Simulation summary

Calculations on tetragonal ordered ZnS0.5Se0.5 (P-4m2, tetragonal) with PBEsol yield a C13 of 58.71 GPa, a C33 of 97.80 GPa, a C44 of 42.69 GPa, a ν_H of 0.310, a speed of sound (longitudinal, polycrystalline) of 4.829 km/s and a transverse elastic wave velocity in the polycrystal of 2.535 km/s. Calculations on trigonal ordered HfSSe0.5Te0.5 (P3m1, trigonal) (keeping the Mo2S2SeTe lattice) with LDA yield a DOS near E_F (about ±0.2 eV) of 0.597 states/eV per atom. With LDA, we obtain for Sc2AgSn (F-43m) (on the lattice of Li2AgSn) a DOS near E_F (about ±0.2 eV) of 1.905 states/eV per atom and an average electron speed at the Fermi level of 1.510 10⁵ m/s. Calculations on epsilon-SnAg3 (under biaxial strain of +2.4% in the (001) plane) with PBEsol (remark: doubtful: the k-mesh, or the interpolation on it, may be too coarse) yield a DOS near E_F (about ±0.2 eV) of 0.240 states/eV per atom. Calculations on tetragonal GaMnCu2Se4 (I-4, tetragonal) (-1% strain applied along the [001] axis) with PBEsol yield a cell volume per atom of 21.3 Å^3/atom. With PBE, we obtain for SiGe (R3m) (+1% biaxial strain in the (0001) plane) a total energy per atom referenced to zero strain of 2.415 meV/atom and a half-trace of the in-plane stress tensor (compression negative) of 1.747 GPa. With PBE, we obtain for a sheet of tin monoxide (-1% in-plane biaxial strain) an average distance from each atom to its closest neighbor of 2.245 Å, a distance between the outermost atomic planes of 2.381 Å, a shortest O–neighbor distance in the first coordination shell of 2.245 Å and a distance from O to its farthest first-shell neighbor of 2.245 Å. With PBE, we obtain for hcp cobalt (P63/mmc, hexagonal) a total magnetic moment per atom of 1.57 μB/atom. Measurements on it find a saturation moment per atom of 1.72 μB (from saturation magnetisation). With HSE06@PBE, we obtain for HfZrSi2O8 (I-4m2) (+2.4% uniaxial strain along [100], other dimensions held) a calculated minimum direct band gap of 7.055 eV. With PBE, we obtain for cubic TaPb2FeO6 (Fm-3m, cubic) a maximum spin magnetic moment on a single atom of 3.998 μB. In the lab, TaPb2FeO6 (alloy, R3m) shows an ordered moment of 3.08 μB (for Fe, 10 K, neutron powder diffraction). Calculations on stishovite (SiO2) (P42/mnm) with GW (G₀W₀@PBE) yield a calculated VBM–CBM gap of 7.76 eV. When SiO2 (P42/mnm) is measured, the optical gap is 8.75 eV (single crystal, 290 K, optical absorption threshold). Calculations on trigonal ordered WSe0.5Te1.5 (P-3m1, trigonal) (under 1 GPa pressure) with HSE06@PBE (remark: doubtful: the step to a band edge, which was taken from another method's bands, may not hold here) yield a calculated minimum direct band gap of 1.107 eV. Calculations on Ca2TiMoO6 (Fm-3m) with LDA yield a DOS near E_F (about ±0.2 eV) of 0.323 states/eV per atom. Calculations on monoclinic InSc5N6 (P2/m, monoclinic) with HSE03 yield a calculated VBM–CBM gap of 1.34 eV. With PBEsol, we obtain for tetragonal Al2YLaO6 (P4/mmm, tetragonal) (+0.8% strain applied along the [001] axis) a cell volume per atom of 10.4 Å^3/atom. Calculations on trigonal Na2BaS2 (P-3m1, trigonal) with PBEsol yield a bulk modulus B_0 of 37 GPa. Calculations on TiCo6Ge3Si3 (P3m1) (-1% biaxial strain in the (0001) plane) with PBEsol yield a DOS near E_F (about ±0.4 eV) of 0.716 states/eV per atom, a spin polarization P close to the Fermi level of -0.58 %, a maximum spin magnetic moment on a single atom of 0.124 μB, a total energy per atom referenced to zero strain of 2.924 meV/atom and a half-trace of the in-plane stress tensor (compression negative) of -4.035 GPa. Calculations on tetragonal Pd5Ti3 (P4/mmm, tetragonal) with EAM (force field) (remark: doubtful: it relaxed to a cell whose proportions differ from the given one's by over 8%) yield a cell volume per atom of 16.4 Å^3/atom. With PET-OMat-S (machine-learned potential), we obtain for In2GaAl2As5 (Imm2) a formation enthalpy of -0.34 eV/atom. With PBE, we obtain for hexagonal ordered Ge1.5Sn1.5N4 (P-6, hexagonal) (remark: without LO-TO splitting) a highest Γ-point phonon frequency of 819 1/cm. Calculations on hexagonal FeHfB (P-62m, hexagonal) with PBEsol yield a lattice parameter a of 6.165 Å, a lattice parameter c of 3.137 Å, a calculated density of 11.83 g/cc and an average distance from each atom to its closest neighbor of 2.303 Å. Calculations on willemite-II Si3N4 (I-43d) (at 15 GPa) with LDA (remark: doubtful: it includes the strain energy of another functional's geometry) yield an enthalpy with the P63/m phase taken as zero of 5.820 meV/atom. With PBE, we obtain for cubic nickel (Im-3m, cubic) a DOS near E_F (about ±0.2 eV) of 1.641 states/eV per atom, an average electron speed at the Fermi level of 2.681 10⁵ m/s, a spin polarization P close to the Fermi level of -68.69 % and a maximum spin magnetic moment on a single atom of 0.577 μB. As measured, Ni (Fm-3m) has an ordered moment of 0.62 μB (for Ni, neutron scattering). Calculations on RhNi5Al6 (P4/mmm) with r2SCAN yield a calculated VBM–CBM gap of 0.00 eV.